Within DFT (r2SCAN), AgTiHfMg (space group P4mm) is found to have a volume per atom of 19.2 Å^3/atom. LiH2I (space group P21/m) (-0.75% (001) biaxial strain) was studied in PET-MAD-S 1.6+D3(BJ) (machine-learned potential), where its volume per atom equals 18.6 Å^3/atom. Cu4Ag3Co (space group P2/m) was studied in EAM (force field), where its volume per atom equals 14.1 Å^3/atom. TaInO4 (space group Cmcm) (-2.4% (001) biaxial strain) was studied in hybrid DFT (HSE06), where its volume per atom equals 14.5 Å^3/atom. As measured, unstrained TaInO4 (P2/c) has a volume of 11.98 Å³/atom (diffraction). Within PET-OMat-S (machine-learned potential), Ag3AsS4 (space group Pmn21) (+1% (100) biaxial strain) is found to have a volume per atom of 23.4 Å^3/atom. In the lab, unstrained Ag3AsS4 (Pmn21) shows a volume of 22.33 Å³/atom (diffraction). Within DFT (PBEsol), AlGa4P5 (space group R3m) (+1.6% (0001) biaxial strain) is found to have a volume per atom of 20.7 Å^3/atom. Co8P8Te5Se3 (space group P1) (-1% (001) biaxial strain) was studied in DFT (PBEsol), where its volume per atom equals 15.3 Å^3/atom. Within PET-OMat-S (machine-learned potential), MnSr2O3 (space group C2/c) (-1% (001) biaxial strain) (remark: not the ground state) is found to have a volume per atom of 16.3 Å^3/atom. AgF2 (space group Immm) (+1.5% biaxial strain in the (010) plane) was studied in vdW-DF-cx, where its volume per atom equals 14.1 Å^3/atom. Experimentally, unstrained AgF2 (Pbca) has a volume of 13.59 Å³/atom (diffraction). Within DFT (PBEsol), RuNiF6 (space group P312) (-3% [1-100] uniaxial strain) is found to have a volume per atom of 11.3 Å^3/atom. Fe3Ta (space group Pm-3m) was studied in DFT-LDA, where its volume per atom equals 11.5 Å^3/atom. Within EAM (force field), AlPd6Ta (space group P4/mmm) is found to have a volume per atom of 15.4 Å^3/atom. Within rev-vdW-DF2, SnTeS4 (space group P-1) (-0.5% (100) biaxial strain) is found to have a volume per atom of 23.8 Å^3/atom. As2Ga2S3Te3 (space group R3m) (-0.5% (0001) biaxial strain) was studied in rev-vdW-DF2, where its volume per atom equals 23.3 Å^3/atom. Within PET-OMat-S (machine-learned potential), WPt6Ga (space group P4/mmm) is found to have a volume per atom of 15.5 Å^3/atom. CuCd2InSe4 (space group Cm) was studied in PET-MAD-S 1.6 (machine-learned potential), where its volume per atom equals 26.6 Å^3/atom. Within WC, chalcopyrite AgGaSe2 (space group I-42d) (at 4 GPa) is found to have a volume per atom of 23.3 Å^3/atom. Experimentally, AgGaSe2 (I-42d) at ambient pressure has a volume of 24.42 Å³/atom (diffraction). SnZrS2Se2 (space group C2/m) was studied in DFT-LDA, where its volume per atom equals 22.9 Å^3/atom. In4PdSc5 (space group P4/mmm) was studied in DFT (r2SCAN), where its volume per atom equals 21.5 Å^3/atom. Within DFT (PBEsol), AuAgFe4Y6 (space group I4/mmm) is found to have a volume per atom of 19.8 Å^3/atom. Pb2Cd3Se4Te (space group R3m) was studied in DFT (r2SCAN), where its volume per atom equals 34.0 Å^3/atom. Ga2Ru3B2 (space group Cmmm) (+1.2% [001] uniaxial strain) was studied in DFT (PBEsol), where its volume per atom equals 11.3 Å^3/atom. Within CHGNet 0.3.0 (machine-learned potential), Ti2TaHfO8 (space group C2/m) is found to have a volume per atom of 11.6 Å^3/atom. Within PET-OMat-S (machine-learned potential), Mn2SrTe3 (space group P-3m1) (remark: not the ground state) is found to have a volume per atom of 28.7 Å^3/atom.